First-principles data

Task: estimate the HSE06 result for a neutral K vacancy in TlSe-type KInS2 in I4/mcm (32-atom cell, from the pure elements) (remark: doubtful: it includes the strain energy of another functional's geometry).
Answer: defect formation enthalpy ΔH<sub>f</sub> 3.9 eV

Q: What does PBEsol give for the (110) surface of Cr2Mn3Al in P4/mmm (7.9 Å film) (remark: doubtful)?
A: The work function φ is 5.0 eV.

Task: estimate the LDA result for IrB<sub>3</sub> in No. 194.
Answer: density of states within about 0.2 eV of the Fermi energy 0.416 states/eV per atom

Q: What does HSE06 give for Se<sub>S</sub> (site 3 of 4) in Mo<sub>3</sub>MgS<sub>4</sub> in No. 2 (site fraction 1/16)?
A: The ΔE<sub>sub</sub> is 0.3 eV.

Q: What does r2SCAN+rVV10 give for Co<sub>5</sub>Ba<sub>5</sub>O<sub>14</sub> in No. 164?
A: The enthalpy of formation is -2.1 eV/atom.

Q: What does vdW-DF-cx give for the (10-10) surface of Mg3Sc3CuGe2 in P-62m (18.1 Å film)?
A: The work function φ is 3.4 eV.

Task: estimate the HSE06 result for the Ni<sub>2</sub>Co(100) surface in No. 15 (8.0 Å thick layer).
Answer: density of states within about 0.2 eV of the Fermi energy 0.237 states/eV per atom, spin polarisation in the vicinity of the Fermi level -27.53 % and maximum site-projected spin moment 2.128 μB

Q: What does HSE06 give for the Zn<sub>2</sub>IrMg(100) surface in No. 139 (3.8 Å thick layer) (remark: doubtful)?
A: The density of states within about 0.2 eV of the Fermi energy is 0.442 states/eV per atom.

Task: estimate the LDA result for Al<sub>2</sub>Cu<sub>4</sub>Y in No. 139.
Answer: density of states within about 0.2 eV of the Fermi energy 0.386 states/eV per atom

Q: What does PBEsol give for Al substituting for Cr in NbWCrN3 in Cm (1 in 4)?
A: The ΔE<sub>sub</sub> is -0.7 eV.

Task: estimate the MACE-MPA-0 (machine-learned potential) result for Ir<sub>Si</sub> (site 2 of 5) in 15R-silicon carbide (site fraction 1/20).
Answer: ΔE<sub>sub</sub> 3.1 eV

Q: What does HSE06 give for the YH<sub>2</sub>Cl(11-20) surface in No. 191 (11.4 Å thick layer)?
A: The calculated E<sub>gap</sub> is 2.3 eV.

Task: estimate the HSE06+D3 result for an atomically thin sheet of cadmium iodide (CdI<sub>2</sub>) in No. 164 (1 ML).
Answer: calculated lowest direct band-gap energy E<sub>dir</sub> 3.687 eV
In experiments on CdI2 (P63mc), the smallest direct gap is 3.8 eV (at an unstated temperature, by optical reflectivity, on a single crystal).

Task: estimate the DSH result for CaGe<sub>2</sub>O<sub>5</sub> in No. 2.
Answer: calculated max. energy gap near E<sub>F</sub> 6.290 eV and calculated E<sub>gap</sub> (HOMO-LUMO) 6.290 eV

Task: estimate the r2SCAN result for a neutral Al interstitial in GaAl7N7As in Pm (32-atom cell, from the pure elements).
Answer: defect formation enthalpy ΔH<sub>f</sub> 5.6 eV

Task: estimate the HSE06 result for the (11-20) surface of MgCd2STe2 in P3m1 (11.0 Å film).
Answer: surface energy per unit area 0.2 J m⁻²

Q: What does r2SCAN give for Mn<sub>Rh</sub> in rhodium (Rh) (site fraction 1/27)?
A: The lattice constant a is 3.805 Å, the mean distance between the dopant and its 12 nearest neighbours is 2.680 Å and the lattice volume change on a per-atom basis is -0.029 %.

Task: estimate the PBEsol result for F<sub>Si</sub> (site 1 of 3) in orthorhombic barium disilicide (3.12% F-doped).
Answer: total spin magnetic moment of the cell 1 μB

Q: What does HSEsol give for Ga<sub>9</sub>InZn<sub>11</sub>Cu<sub>3</sub>La<sub>6</sub> in No. 3 (remark: doubtful: the average over energy may be far from the value at the Fermi level itself, and can even change the other way)?
A: The density of states within about 0.4 eV of the Fermi energy is 0.336 states/eV per atom.

Q: What does PBEsol give for the Al<sub>2</sub>ZnBa<sub>2</sub>(010) surface in No. 71 (13.7 Å thick layer)?
A: The surface energy per unit area is 0.7 J m⁻².

Q: What does PET-MAD-S 1.6 (machine-learned potential) give for GaPd<sub>2</sub>Ca<sub>2</sub> in No. 15?
A: The enthalpy of formation is -0.8 eV/atom.

Q: What does PBEsol give for a neutral C interstitial in BaPd2Bi3 in R-3m (24-atom cell, from the pure elements)?
A: The defect formation enthalpy ΔH<sub>f</sub> is 4.8 eV.

Task: estimate the PBEsol result for Mo<sub>8</sub>Ti in No. 12.
Answer: lowest zone-center optical phonon frequency (negative if imaginary) 178.9 cm⁻¹

Q: What does optB86b-vdW give for the PtMg<sub>2</sub>SrGe(100) surface in No. 107 (6.6 Å thick layer)?
A: The density of states within about 0.2 eV of the Fermi energy is 0.604 states/eV per atom.

Q: What does GAM give for As substituting for Se (site 1 of 2) in MgCd7Se3Te5 in Cm (1 in 6)?
A: The ΔE<sub>sub</sub> is 1.9 eV.

Q: What does PBEsol give for the NbRhO<sub>4</sub>(010) surface in No. 13 (5.7 Å thick layer)?
A: The calculated E<sub>gap</sub> is 0.7 eV.

Q: What does SevenNet-l3i5 (machine-learned potential) give for NbTaGe in No. 62?
A: The lowest zone-center optical phonon frequency (negative if imaginary) is 69.67 cm⁻¹.

Task: estimate the HSE06 result for the CdBa(110) surface in No. 221 (14.7 Å thick layer).
Answer: work function φ 2.5 eV

Task: estimate the HSE06 result for SmRbC<sub>2</sub>O<sub>6</sub> in No. 15.
Answer: maximum site-projected spin moment 4.907 μB

Task: estimate the r2SCAN result for the Ta<sub>3</sub>Te<sub>4</sub>(0001) surface in No. 176 (5.3 Å thick layer).
Answer: surface energy per unit area 0.7 J m⁻²

Q: What does r2SCAN give for Ru<sub>2</sub>P<sub>3</sub>N in No. 6?
A: The crystal density is 6.499 g/cm^3, the mean NN distance is 2.031 Å, the lattice constant a is 4.798 Å, the unit-cell parameter b is 2.867 Å, the unit-cell edge length c is 5.741 Å and the β (conventional cell) is 91.23 °.

Task: estimate the HSE06 result for Mo<sub>4</sub>S<sub>3</sub>Se<sub>2</sub>Te<sub>3</sub> in No. 6.
Answer: calculated max. energy gap near E<sub>F</sub> 1.183 eV and calculated E<sub>gap</sub> (HOMO-LUMO) 1.183 eV